Computed values

HfSi₅C₆ (#156) by DFT-PBEsol => direction-averaged hole mass mh (harmonic mean) 0.799 m_0
ordered HfSn₀.₅Si₀.₅O₄ (#6) by DFT-PBEsol => direction-averaged hole mass mh (harmonic mean) 1.850 m_0
LuCl3, sheet by revPBE => E_vac − E_CBM 2.7 eV
GePbCSn (P3m1), -1.5% biaxial strain in the (0001) plane by RPBE (remark: doubtful) => DOS within ~0.2 eV of EF 0.293 states/eV per atom, average electron speed at the Fermi level 3.519 10⁵ m/s
Zn₃CaO₄ (#121) by TPSS => volume 13 A^3/atom
orthorhombic K₃SbS₄, +1% (001) biaxial strain by DFT-PBE => a-axis lattice constant 11.01 Å, cell length b 11.66 Å, cell parameter along the c axis 7.793 Å, crystal density 2.438 g/cm3, mean NN distance 2.697 Å, minimum first-shell coordination distance d_min of S 2.369 Å; vs measured: K3SbS4 (Cmc21): a = 10.712, b = 11.289, c = 7.705 Å (diffraction, on the paper's own axes)
Sc3GaN4 (R-3m), -3.6% biaxial strain in the (0001) plane, other dimensions held by DFT-PBEsol => strain energy 52.85 meV atom⁻¹, average in-plane stress (tensile positive) -23.35 GPa
Au by DFT-r2SCAN => B0 155 GPa; vs measured: bulk modulus 180 GPa (fcc)
antifluorite K₂Se by r2SCAN+D3(BJ) => volume 37 A^3/atom; vs measured: volume 37.69 Å³/atom (diffraction)
InAs, +4.5% shear, axes [001] and [110] by DFT-PBEsol => mean NN distance 2.621 Å, minimum first-shell coordination distance d_min of In 2.621 Å, longest In bond length in the first coordination shell 2.657 Å
CuCoLa₂Sb₄ (#115) by PET-OMat-S (machine-learned potential) => GH 26.16 GPa, VRH Young's modulus 69.17 GPa, elastic constant C11 111.4 GPa, elastic constant C12 40.89 GPa, elastic constant C13 51.61 GPa, elastic constant C33 77.86 GPa
trigonal Se (#154) by DFT-r2SCAN (remark: doubtful: it relaxed to a cell whose proportions differ from the given one's by over 8%) => lowest optical phonon frequency at Γ (imaginary shown as negative) 95.64 cm⁻¹
2H-GaCuO₂ (#194) by DFT-PBEsol (remark: without LO-TO splitting) => highest optical phonon frequency at Γ 749 cm⁻¹; vs measured: GaCuO2 (rhombohedral delafossite, R-3m): highest zone-centre phonon 729 cm⁻¹ (Raman spectroscopy)
α-Si3N4 (P31c) by DFT-HSE06 => calculated min. direct gap 6.194 eV; vs measured: optical gap 5.6 eV (powder, diffuse reflectance edge)
TaSi2CGe2 (P3m1) by PET-OMAD-S (machine-learned potential) => volume 15 A^3/atom
ordered Sn₀.₂₅Ge₀.₂₅Si₀.₅O₂ (#5), uniaxial [100] strain of +1.6% by HSE06@PBE => calculated energy gap 5.3 eV
ordered Sn₀.₅Ge₀.₂₅Si₀.₂₅ (#115) by vdW-DF2 (remark: without LO-TO splitting) => highest optical phonon frequency at Γ 287 cm⁻¹
Mg₂Na₂CS (#99) by DFT-PBEsol => ΔHf -0.2 eV per atom
Co₈WTaTi₂ (#160) by DFT-PBE => a-axis lattice constant 4.701 Å, cell parameter along the c axis 23.04 Å, crystal density 10.53 g/cm3, mean NN distance 2.465 Å, minimum first-shell coordination distance d_min of Ta 2.713 Å, longest Ta bond length in the first coordination shell 2.926 Å
TiLuSO₆ (#149) by MACE-MPA-0 (machine-learned potential) => ΔHf -2.4 eV per atom
ordered Ba₀.₅Sr₀.₅ZrO₃ (#38) by DFT-r2SCAN => calculated min. direct gap 4.141 eV
CuBr2 (C2/m) by GFN1-xTB (tight binding) (remark: doubtful: it relaxed to a cell whose proportions differ from the given one's by over 8%) => volume 24 A^3/atom; vs measured: volume 25.58 Å³/atom (293 K, diffraction)
Pb2Sn2SeSTe2 (Pm), +1% biaxial strain in the (001) plane, other dimensions held by PET-OMAD-S (machine-learned potential) => strain energy 1.599 meV atom⁻¹, average in-plane stress (tensile positive) 0.811 GPa
ordered In₀.₅Ga₀.₅Se₀.₇₅Te₀.₂₅ (#156) by PBE+D3 (remark: doubtful: it includes the strain energy of another functional's geometry) => ΔHf -0.5 eV per atom
Ge₂BiSbTe₅ (#8), -0.75% (001) biaxial strain by DFT-PBEsol => strain energy 1.182 meV atom⁻¹, average in-plane stress (tensile positive) -0.775 GPa
CuCd₂O₃ (#71), +1% biaxial strain in (100), no Poisson relaxation by DFT-PBE => calculated energy gap 0.0 eV
Pd4GeGa (P-6m2) by DFT-PBEsol => ΔHf -0.5 eV per atom
RhRu₉ (#187), -2% (0001) biaxial strain by DFT-r2SCAN => volume 13 A^3/atom
InLiNCl (#160) by optB88-vdW => ΔHf -0.9 eV per atom
ordered Cd₀.₇₅Zn₀.₂₅Se₀.₅Te₀.₅ (#156), uniaxial [0001] strain of -3% by SevenNet-0 (machine-learned potential) (remark: without LO-TO splitting) => highest optical phonon frequency at Γ 199 cm⁻¹
ZrSi5C6 (P3m1) by DFT-PBEsol => volume 11 A^3/atom
Heusler Co₂FeGe (#225) by DFT-PBEsol (remark: doubtful) => DOS within ~0.2 eV of EF 0.889 states/eV per atom, spin polarization P close to the Fermi level -56.72 %